Calculated properties

HfNb<sub>2</sub>Si<sub>6</sub> (#21) by GGA-PBEsol → theoretical band gap E<sub>g</sub> 0.00 eV
Ca<sub>2</sub>PdNiZn (#44), P = 10 GPa by r²SCAN-L → theoretical band gap E<sub>g</sub> 0.00 eV
AgAlSnTe<sub>3</sub>S (#1) by HSE → theoretical band gap E<sub>g</sub> 1.70 eV
Cu<sub>2</sub>Ga<sub>3</sub> (#164), +0.75% [0001] uniaxial strain by GGA-PBEsol → theoretical band gap E<sub>g</sub> 0.00 eV
ordered Ga<sub>0.5</sub>In<sub>0.5</sub>S (#166) by TM → theoretical band gap E<sub>g</sub> 0.00 eV
ordered Mg<sub>0.6</sub>Zn<sub>0.4</sub>Te (#119) by HSE12s → theoretical band gap E<sub>g</sub> 2.67 eV
SrCaPt<sub>2</sub>Ga (#44), biaxially strained by -1% in the (010) plane by HSE → theoretical band gap E<sub>g</sub> 0.00 eV
ZnCd3O4 (Pmmm) by r²SCAN (remark: doubtful: the gap is so narrow that the bands may be crossed or inverted) → theoretical band gap E<sub>g</sub> 0.04 eV [measured: ZnCd3O4 (alloy, Fm-3m): optical gap 2.8 eV]
Pt<sub>4</sub>S<sub>2</sub>Se<sub>5</sub>Te (#156), +1.5% biaxial (0001) strain at constant perpendicular cell length by HSE06+D3(BJ) (remark: doubtful: it relaxed to a cell whose proportions differ from the given one's by over 8%) → theoretical band gap E<sub>g</sub> 0.00 eV
VW<sub>3</sub> (#225) by WC → theoretical band gap E<sub>g</sub> 0.00 eV
Hf<sub>3</sub>ON (#160), at the lattice parameters of Hf<sub>3</sub>CN by r²SCAN+D3(BJ)-ATM → theoretical band gap E<sub>g</sub> 0.00 eV
SnGeAs<sub>2</sub>Se<sub>2</sub> (#52) by DD-r²SCANH → theoretical band gap E<sub>g</sub> 2.10 eV
SnGeSi (#12), biaxially strained by -0.8% in the (100) plane by HSE → theoretical band gap E<sub>g</sub> 0.47 eV
Zr2SnN (R3m), on the lattice of Ti2SnN by HSE → theoretical band gap E<sub>g</sub> 0.00 eV
Cs<sub>2</sub>V<sub>2</sub>Br<sub>5</sub>Cl (#38) by PBEsol+SOC (remark: not the ground state) → theoretical band gap E<sub>g</sub> 0.46 eV
NbMoCuAl5 (Pmm2) by HSE → theoretical band gap E<sub>g</sub> 0.00 eV